Simulation summary

NaAsS2 [C2/c, monoclinic]; r²SCAN; formation energy -0.7 eV per atom
SrSnC [P4/nmm]; GGA-PBEsol; phonon-limited resistivity at 300 K 37 μΩ cm
YHfAg [P2_1/m, monoclinic]; HSE; volume 24 Å³ per atom
LiAg2SbS4 [I-4, tetragonal], under uniaxial strain of +1% in the [110] direction; SOGGA11; energy relative to the unstrained cell 0.180 meV/atom; uniaxial stress, positive in tension 0.370 GPa
HfRh2Ga [Immm, orthorhombic]; AM05; density of states within about 0.4 eV of the Fermi level 0.300 states/eV per atom
Ti3Zn2NiInAl2 [Amm2, orthorhombic]; GGA-PBEsol; elastic Debye temperature 451.3 K
rock-salt PbSe [Fm-3m], -1% biaxial strain in the (110) plane; vdW-DF-cx; lowest optical phonon at the zone centre (negative if imaginary) 56.37 cm⁻¹
Sc3NiAu2 [P4/mmm, tetragonal]; PBEsol+DMFT; largest lasting moment of a d shell in the paramagnet 0.084 μB; largest instantaneous moment of a d shell 1.014 μB; mass enhancement of the quasiparticles 1.073
Heusler TiRu2Sn [Fm-3m]; SOGGA11; density of states within about 0.2 eV of the Fermi level 0.167 states/eV per atom; mean Fermi velocity 1.843 10⁵ m/s
Al4PAs2Sb [P-4m2, tetragonal], cell parameters taken from Ga4PAs2Sb; GGA-PBEsol; calculated smallest direct gap 0.902 eV
Ti3Nb3Ir2 [R32]; HSE; calculated band gap 0.0 eV
Cd2HgZnSe3S [Pmm2]; M06-SX; calculated band gap 1.3 eV
La2Au3Si [Pmm2, orthorhombic]; PET-OMAD-S (machine-learned potential) (remark: doubtful: it relaxed to a cell whose proportions differ from the given one's by over 8%); volume 23 Å³ per atom
V3Si [Pm-3m, cubic]; PBEsol+DMFT; largest lasting moment of a d shell in the paramagnet 0.324 μB; largest instantaneous moment of a d shell 1.850 μB; mass enhancement of the quasiparticles 1.381
SrRuIrGa2 [I-4m2, tetragonal]; HSE; density of states within about 0.2 eV of the Fermi level 0.527 states/eV per atom
fcc Pt, biaxially strained by +0.5% in the (110) plane; WC; volume 15 Å³ per atom; vs lab value: unstrained Pt (Fm-3m): volume 15.09 Å³/atom (diffraction)